Calculated properties

Measurements on TiGa3 (I4/mmm) find a volume of 15.67 Å³/atom (diffraction). With GGA-PBE, we obtain for D022-TiGa3 a mean atomic volume of 15.9 Å^3/atom. Calculations on wurtzite SiGe (P6_3mc, No. 186) with HSE yield a computed lowest direct bandgap of 1.061 eV. Calculations on Ba2SrTi3O9 (Pmm2) (+2% uniaxial strain along [010]) with rigid-ion Morse (force field) (remark: doubtful) yield a mean atomic volume of 12.7 Å^3/atom. Calculations on GaAlN2 (P3m1, No. 156) (uniaxial [11-20] strain of -2.25%) with LDA yield a lattice constant a of 3.123 Å, a c lattice constant of 5.080 Å, a theoretical density of 4.899 g/cm^3, a ⟨dNN⟩ of 1.889 Å, a shortest Ga nearest-neighbour distance of 1.909 Å and a longest Ga–neighbour distance in the first coordination sphere of 1.941 Å. With GGA-PBE, we obtain for Fe2Si (P63/mmc) (at 6 GPa) a density of electronic states g(E) within roughly 0.2 eV on either side of the Fermi level of 0.836 states/eV per atom, a spin polarization near the Fermi level of -43.96 % and a maximum local spin moment of 2.199 μ_B. With PBE+D3(BJ), we obtain for Ga4TeSe2S (R3m, No. 160) a computed bandgap energy of 0.38 eV. With LDA, we obtain for Cs4WTeO6 (P3, No. 143) a G_Hill of 5.47 GPa, a Hill-averaged Young's modulus of 15.35 GPa, an elastic stiffness c11 of 43.26 GPa, an elastic stiffness c12 of 23.44 GPa and an elastic stiffness c13 of 17.72 GPa. Calculations on MoIr (R-3m, No. 166) with GGA-PBEsol yield a density of electronic states g(E) within roughly 0.2 eV on either side of the Fermi level of 0.832 states/eV per atom and a Fermi-surface average of vF of 6.180 10⁵ m/s. With PBE+D3(BJ), we obtain for alpha-SnO (P4/nmm) (+1.5% biaxial strain in the (001) plane) a ΔE vs. the undeformed cell of 3.594 meV atom⁻¹ and a mean in-plane stress (negative in compression) of 2.345 GPa. With HSE06+D3(BJ), we obtain for a nanosheet of Sn2Pb2P2IBr a computed lowest direct bandgap of 1.254 eV. When Lu2O2S (P-3m1) is measured, the band gap is 4.48 eV (powder, diffuse reflectance). With HSE06@PBE, we obtain for Lu2O2S (P-3m1, No. 164) a computed lowest direct bandgap of 4.223 eV. Experiment gives MgZnO2 (alloy, P63mc) a band gap of 4.5 eV (film). With HSE06@PBE, we obtain for MgZnO2 (R3m, No. 160) (-4.5% equibiaxial strain in (0001)) a computed lowest direct bandgap of 3.398 eV. Calculations on IrPtAl2 (P4/mmm) with GGA-PBEsol yield a (ρλ)_ab of 7.849 10⁻¹⁶ Ω m² and a ρ0 × λ (∥ c) of 27.88 10⁻¹⁶ Ω m². With GGA-PBEsol, we obtain for ZrFeH2 (Cmmm, No. 65) (with the lattice vectors of TiFeH2) a net spin moment of 0.00 μB per atom. When CdTe (sphalerite, F-43m) is measured, the Debye temperature is 158 K (best fit to thermal property data). When CdTe (zincblende, F-43m) is measured, the longitudinal speed of sound is 3.4 km/s (300 K) and the transverse speed of sound is 1.7 km/s (300 K). Calculations on rock-salt CdTe (Fm-3m, No. 225) with CHGNet 0.3.0 (machine-learned potential) yield a polycrystalline P-wave velocity of 2.762 km s⁻¹, a polycrystalline transverse sound velocity of 0.670 km s⁻¹ and a θD from elastic constants of 74.26 K. Calculations on GaB2N2Sb (Cm, No. 8) with PET-OMAD-S (machine-learned potential) yield a mean atomic volume of 15.1 Å^3/atom.